With HSEsol, we obtain for a sheet of As2Br2ClI3 a computed VBM–CBM gap of 3.08 eV.
Calculations on TiO2 [Pnma] with HSE03 yield a computed VBM–CBM gap of 4.35 eV. In experiments on TiO2 (phase not stated), the band gap is 3.0 eV (298 K).
With HSE06@PBE, we obtain for ordered Mo₀.₅W₀.₅O₃ [P4mm] (biaxially strained by +2.25% in the (001) plane, cell otherwise fixed) a computed VBM–CBM gap of 1.75 eV.
With hybrid DFT (HSE06), we obtain for ordered BaZr₀.₅Ti₀.₅O₃ [Fm-3m] a computed VBM–CBM gap of 3.89 eV. Experiment gives BaZr0.5Ti0.5O3 (alloy, Pm-3m) a band gap of 3.3 eV (diffuse reflectance).
With PBE0, we obtain for monoclinic ZrO2 [P21/c] a computed VBM–CBM gap of 6.01 eV. As measured, it has a band gap of 5.5 eV.
With HSE06@PBE, we obtain for InGa₂N₃ [Cmc2₁] (-1.5% [100] uniaxial strain) a computed VBM–CBM gap of 1.93 eV.
Calculations on SrCd₂Ag [P4/mmm] (in the SrIn₂Ag lattice) with DFT (PBEsol) yield a computed VBM–CBM gap of 0.00 eV.
Calculations on Mn2HgCd [Fm-3m] with DFT (PBEsol) yield a computed VBM–CBM gap of 0.00 eV.
Calculations on Ta₂Cr₂TiC₅ [I4/mmm] with DFT (PBEsol) yield a computed VBM–CBM gap of 0.00 eV.
With rSCAN, we obtain for an ultrathin sheet of SnSb₂Se₂Te₂ (uniaxially strained by +1.6% along a shortest lattice vector) a computed VBM–CBM gap of 0.30 eV.
With r2SCAN+D4, we obtain for Al2Ga2P3As [Pm] (-0.8% uniaxial strain along [100]) a computed VBM–CBM gap of 1.50 eV.
Calculations on HfPd₅ [F-43m] with DFT (PBEsol) yield a computed VBM–CBM gap of 0.00 eV.
With GW (G₀W₀@PBE), we obtain for GeSiS4 [I-4] (+3% uniaxial strain along [001], other dimensions held) a computed VBM–CBM gap of 3.81 eV.
Calculations on Ga3AlN4 [P-43m] (+3% biaxial strain in the (110) plane) with RPBE yield a computed VBM–CBM gap of 2.05 eV. As measured, Al0.25Ga0.75N (alloy, amorphous) has an optical gap of 4.1 eV (film, from transmission cutoff near 300 nm, UV-visible transmission).
Calculations on an ultrathin sheet of In₂Te₃ (indium(III) telluride) (under an in-plane biaxial strain of -2%) with SCAN yield a computed VBM–CBM gap of 0.00 eV.
With DFT (PBE), we obtain for Sc₃C₂I [P-3m1] (in the Y₃C₂I lattice) a computed VBM–CBM gap of 0.38 eV.
With r2SCAN+D3(BJ)-ATM, we obtain for Li₄AsH [I4₁/a] a computed VBM–CBM gap of 1.33 eV.
Calculations on wurtzite AlSb [P63mc] with PBE0 yield a computed VBM–CBM gap of 2.33 eV. Experimentally, AlSb (F-43m) has a band gap of 1.65 eV (300 K).
Calculations on HfTa₂NbO₈ [Imm2] (-3% [010] uniaxial strain) with DFT (PBEsol) yield a computed VBM–CBM gap of 0.00 eV.
With HSE06@PBE, we obtain for NaAg₂PS₄ [I-42m] (-2.4% [001] uniaxial strain) a computed VBM–CBM gap of 2.83 eV.
With DFT (PBE), we obtain for an ultrathin sheet of GaTe (gallium telluride) a computed VBM–CBM gap of 1.42 eV.
Calculations on SnS (tin monosulfide) [Imm2] (biaxially strained by +2.4% in the (010) plane, cell otherwise fixed) with optB88-vdW (remark: doubtful) yield a computed VBM–CBM gap of 0.48 eV. When unstrained SnS (Pnma) is measured, the band gap is 1.08 eV (300 K, optical absorption).
With DFT (PBE), we obtain for CsKSnN₂ [P-4m2] a computed VBM–CBM gap of 0.00 eV.
Calculations on VTi₂S₂Se₄ [C2/m] with PBE+D3(BJ) yield a computed VBM–CBM gap of 0.00 eV.